* monoclinic SiC (space group C2/m, monoclinic): r²SCAN volume 10.8 Å³/atom; vs experiment: SiC (R3m): volume = 10.33 Å³/atom (diffraction)
* tetragonal MgNbGa2 (space group P4/mmm, tetragonal): SOGGA formation energy from the elements -0.21 eV atom⁻¹
* AgIn3As2Se2 (space group P-4m2): GGA-PBEsol formation energy from the elements -0.27 eV atom⁻¹
* tetragonal AuCd2GaO4 (space group I-42m, tetragonal): GGA-PBEsol formation energy from the elements -0.95 eV atom⁻¹
* trigonal ordered Cd0.75Hg0.25S0.5Te0.5 (space group P3m1, trigonal), -1% uniaxial deformation along [0001]: N12 (remark: without LO-TO splitting) highest Γ-point phonon frequency 273 1/cm
* cubic Sn6SiO8 (space group F-43m, cubic): r²SCAN lattice constant a 10.36 Å, density 5.190 g/cm^3, nearest-neighbor distance averaged over all atoms 1.938 Å, shortest O–X distance (X in the first shell) 1.651 Å, longest O–X distance (X = first-shell neighbor) 2.081 Å
* hexagonal Ta2Nb3VN6 (space group P-6m2, hexagonal): r²SCAN e-ph resistivity at 300 K (I ∥ ab) 28.59 uOhm cm, e-ph resistivity at 300 K (I ∥ c) 30.04 uOhm cm, dimensionless electron–phonon coupling λel-ph 0.218, electron mean free path at 300 K 9.591 nm
* trigonal Pb3Sn3S2Se4 (space group P-3m1, trigonal), +1.5% uniaxial deformation along [1-100]: HISS+SOC calculated E_gap 0.00 eV
* cubic Be3ZnSe4 (space group P-43m, cubic): GGA-PBEsol volume 18.2 Å³/atom
* orthorhombic YBO2S (space group Cmc2_1, orthorhombic): GGA-PBEsol (remark: doubtful) harmonic mean of the directional hole effective masses 0.610 m_e
* ZrN (space group P-62m), +1.2% biaxial strain in the (0001) plane: PET-OMAD-S (machine-learned potential) ΔE vs. the undeformed cell 4.976 meV per atom, mean in-plane normal stress in the tension-positive convention 5.057 GPa
* orthorhombic In6PSb5 (space group C222, orthorhombic): r²SCAN volume 33.4 Å³/atom
* Zr2PdCu2 (space group I4/mmm): r²SCAN (remark: without LO-TO splitting) highest Γ-point phonon frequency 198 1/cm
* rhombohedral BeCd2ZnTe4 (space group R3m, rhombohedral): BEEF-vdW calculated Eg^dir 0.847 eV
* chalcopyrite CuBSe2 (space group I-42d), -4.5% uniaxial strain along [001]: r²SCAN ΔE vs. the undeformed cell 8.971 meV per atom, uniaxial normal stress (compression negative) -3.516 GPa
* tetragonal LaGeAl3 (space group I4mm, tetragonal): GGA-PBEsol ρ(300 K) 21.8 uOhm cm
* BaRh2Ga (space group R-3m): PET-OMAD-S (machine-learned potential) compression modulus 54 GPa
* tetragonal BaAuZn3 (space group I4mm, tetragonal): GGA-PBEsol formation energy from the elements -0.33 eV atom⁻¹
* tetragonal NbCo2B2 (space group I4/mmm, tetragonal): r2SCAN+rVV10 electronic density of states near the Fermi level (within about 0.2 eV) 0.544 states/eV per atom
* rhombohedral In5Ga2N5As2 (space group R3m, rhombohedral), pressurized to 3 GPa: GGA-PBEsol electronic density of states near the Fermi level (within about 0.4 eV) 0.131 states/eV per atom
* tetragonal RuRhGa2 (space group P4/mmm, tetragonal): BEEF-vdW single-crystal elastic constant C13 132.7 GPa, single-crystal elastic constant C33 292.7 GPa, single-crystal elastic constant C44 88.85 GPa, Voigt-Reuss-Hill Poisson ratio ν_VRH 0.299, longitudinal sound velocity vl (polycrystalline) 5.440 km/s, transverse acoustic velocity vT in polycrystalline form 2.912 km/s
* triclinic As2SnSe5 (space group P1, triclinic): r2SCAN+D3(BJ) conduction-band effective mass 0.68 m_e
* Ba4Mg (space group I4/m): PET-OMat-S (machine-learned potential) (remark: without LO-TO splitting) highest Γ-point phonon frequency 146 1/cm
* orthorhombic Y2AgSi (space group Amm2, orthorhombic): MACE-MPA-0 (machine-learned potential) modulus of rigidity (Hill average) 29.32 GPa, Young's modulus E in the Hill approximation 76.41 GPa, Voigt-Reuss-Hill Poisson ratio ν_VRH 0.303, longitudinal sound velocity vl (polycrystalline) 4.358 km/s, transverse acoustic velocity vT in polycrystalline form 2.318 km/s, Debye temperature from elastic constants 267.8 K